First-principles data

| Formula | Space group | System | Method | Remark | Highest phonon wavenumber at q = 0 (without LO–TO splitting) [cm-1] | expt. |
|---|---|---|---|---|---|---|
| MnAl5 | P-62m | biaxially strained by +0.5% in the (0001) plane | LDA | without LO-TO splitting | 425 | - |
| Sc2TiAl | Fm-3m | - | HSE06 | doubtful; without LO-TO splitting | 269 | - |
| Ga6N2P3As | P3m1 | biaxially strained by +1% in the (0001) plane | r²SCAN | without LO-TO splitting | 621 | - |
| Sc2O3 | R-3 | - | PBEsol | without LO-TO splitting | 647 | Sc2O3 (Ia-3): highest zone-centre phonon 669 cm⁻¹ (powder, Raman) |
| MgTiRhAl | F-43m | - | PET-OMat-S+D3(BJ) (machine-learned potential) | without LO-TO splitting | 371 | - |
| In2Ga3P2Sb3 | R3m | - | r²SCAN | without LO-TO splitting | 344 | - |
| EuGe2-type BaSi2 | - | - | PBEsol | without LO-TO splitting | 416 | BaSi2 (orthorhombic, Pnma): highest zone-centre phonon 486 cm⁻¹ (film, Raman microscopy) |
| InAl2Sb3 | Pmn2_1 | - | PBEsol | without LO-TO splitting | 322 | - |
| Sr2PdCu | R3m | biaxially strained by -1% in the (11-20) plane | r²SCAN | without LO-TO splitting | 195 | - |
| CaO | - | - | PBEsol | without LO-TO splitting | 277 | highest zone-centre phonon 311 cm⁻¹ |
| WPtNi | P4/nmm | - | r²SCAN | without LO-TO splitting | 268 | - |
| MnRh2Ga | Fm-3m | uniaxial [001] strain of -0.75% | r²SCAN | without LO-TO splitting | 246 | - |
| Sb4Se3 | R-3m | uniaxial [1-100] strain of -2% | rev-vdW-DF2 | without LO-TO splitting | 189 | - |
| LiLuC2O6 | R-3 | +1.6% uniaxial strain along [0001] | r2SCAN+D4 | without LO-TO splitting | 1448 | - |
| Pb4AsI5 | C2/m | - | PBEsol | without LO-TO splitting | 146 | - |
| GaAl4AsSb4 | R3m | biaxially strained by +1.5% in the (0001) plane | PBEsol | without LO-TO splitting | 346 | - |
| Ba3GeSn2O9 | P-3m1 | keeping the Ba3PbSn2O9 lattice | PBEsol | without LO-TO splitting | 626 | - |
| CsTiO6Br | P312 | - | r2SCAN+D3(BJ) | without LO-TO splitting | 688 | - |
| Ge2MgSe2Te | Immm | - | r²SCAN | without LO-TO splitting | 243 | - |
| TaPt2Cu | Pmmm | - | PBEsol | without LO-TO splitting | 194 | - |
| Lu2S3 | Fddd | keeping the Y2S3 lattice | PBEsol | without LO-TO splitting | 296 | Lu2S3 (R-3c): highest zone-centre phonon 312 cm⁻¹ (doped, highest Raman peak) |
| CuAuZnGeTe4 | I-4 | - | PET-MAD-S 1.6 (machine-learned potential) | without LO-TO splitting | 199 | - |
| Mn2CoGe | F-43m | +4.5% shear strain between [110] and [001] | r²SCAN | doubtful: the run may have ended in a false, metastable or unconverged electronic or spin state; without LO-TO splitting | 285 | - |
| Ca2CdIBr5 | Cm | ε = +2.4% along [010], all other strain components zero | r2SCAN+D3(BJ) | without LO-TO splitting | 232 | - |